CrTlF6 (space group R-3) (on the lattice of MoTlF6) was studied in r2SCAN meta-GGA (remark: doubtful), where its shear modulus (Hill average) equals 32.15 GPa, its Young's modulus (Hill average) equals 75.18 GPa, its elastic constant C11 equals 66.77 GPa, its elastic constant C12 equals 7.23 GPa, its elastic constant C13 equals 27.57 GPa and its elastic constant C33 equals 100.0 GPa.

orthorhombic Ag2Al5Cu (space group Cmmm) was studied in DFT-LDA, where its density of states within about 0.2 eV of the Fermi level equals 0.324 states/eV per atom.

Within r2SCAN meta-GGA, tetragonal Ni8W (space group I4/mmm) (-2.4% strain applied along the [100] axis) is found to have a volume of 10.8 Å³ per atom.

Within evGW0@r2SCAN, hexagonal BaPdS3 (space group P63/mmc) is found to have a calculated band gap of 1.23 eV.

Within GW (G0W0 from r2SCAN), monoclinic C6H3Cl3 (space group C2/c) is found to have a calculated smallest direct gap of 6.409 eV.

tetragonal Al2FePt (space group P4/mmm) was studied in r2SCAN meta-GGA, where its volume equals 12.8 Å³ per atom.

Within HISS, tetragonal HfMg2Pb (space group P4/mmm) (+2.25% [100]/[001] shear strain) is found to have a calculated band gap of 0.00 eV.

tetragonal Cs4LiO2RbSe (space group P4/mmm) was studied in DFT (PBEsol), where its calculated band gap equals 0.89 eV.

tetragonal GeMn2W (space group P4/mmm) (+2.25% (001) biaxial strain, out-of-plane dimension fixed) was studied in SCAN, where its calculated band gap equals 0.00 eV.

Within r2SCAN+rVV10, hexagonal BrFeN3O3 (space group P63mc) (under 2 GPa pressure) is found to have a calculated band gap of 1.43 eV.

BaCoCu2 (space group R-3m) was studied in r2SCAN+SOC, where its net moment equals 0.53 μB per atom.

tetragonal CaGa2GePd (space group I4mm) was studied in GAM, where its volume equals 20.1 Å³ per atom.

Within DFT (PBEsol), WNi2 (space group Cmcm) (-1% biaxial strain in the (001) plane) is found to have a volume of 11.9 Å³ per atom.

Within MACE-MPA-0 (machine-learned potential), orthorhombic Co5Mo (space group Cmmm) (-3% (100) biaxial strain) is found to have a volume of 11.0 Å³ per atom.

ScRh4In3 (space group R-3m) was studied in HSE06 hybrid DFT, where its elastic constant C33 equals 299.5 GPa, its elastic constant C44 equals 66.23 GPa, its Poisson's ratio (Hill average) equals 0.310, its longitudinal speed of sound in a polycrystal equals 5.120 km/s, its transverse speed of sound in a polycrystal equals 2.687 km/s and its elastic Debye temperature equals 352.8 K.

Within r2SCAN+D3(BJ), trigonal HfTe6Ti2 (space group P-31m) (+2.4% (0001) biaxial strain, out-of-plane dimension fixed) is found to have a mean distance to the nearest neighbour of 2.810 Å, a shortest distance from Hf to its first shell of neighbours of 2.869 Å and a longest distance from Hf to its first shell of neighbours of 2.869 Å.

Within rev-vdW-DF2, La2Y2O4I3Br (space group I4mm) is found to have a mean electron mass of 0.88 electron masses.

trigonal Ag2S2Sr (space group P-3m1) was studied in r2SCAN meta-GGA, where its hole mass (harmonic mean over directions) equals 0.439 m_e.

Within MACE-MPA-0 (machine-learned potential), tetragonal CoNiPt2W2 (space group P4mm) is found to have a shear modulus (Hill average) of 119.4 GPa, a Young's modulus (Hill average) of 313.3 GPa, an elastic constant C11 of 452.3 GPa, an elastic constant C12 of 184.2 GPa, an elastic constant C13 of 212.5 GPa and an elastic constant C33 of 379.9 GPa.

In the lab, NaTaF6 (Fm-3m) shows a bulk modulus of 14.47 GPa (high-pressure powder diffraction). Within r2SCAN meta-GGA, NaTaF6 (space group P42/mcm) is found to have a bulk modulus of 31 GPa.

monoclinic InS2Sb3Te4 (space group Pm) (+2% (001) biaxial strain) was studied in r2SCAN+rVV10, where its calculated smallest direct gap equals 0.804 eV.

As measured, C18H14O2S2 (P-1) has a volume of 10.94 Å³/atom (293 K, diffraction). Within rVV10, C18H14O2S2 (space group P-1) is found to have a volume of 10.2 Å³ per atom.

orthorhombic Pt3Ti2 (space group Immm) was studied in r2SCAN meta-GGA, where its density equals 14.70 g/cm³, its mean distance to the nearest neighbour equals 2.696 Å, its lattice constant a equals 2.849 Å, its lattice constant b equals 3.745 Å, its lattice constant c equals 14.42 Å and its mean distance from the Ti site to its 12 nearest neighbours equals 2.799 Å.

Within SevenNet-0 (machine-learned potential), TaW4Cr4 (space group I4/mmm) is found to have a shear modulus (Hill average) of 38.68 GPa, a Young's modulus (Hill average) of 110.7 GPa, an elastic constant C11 of 301.7 GPa, an elastic constant C12 of 251.3 GPa, an elastic constant C13 of 245.4 GPa and an elastic constant C33 of 344.1 GPa.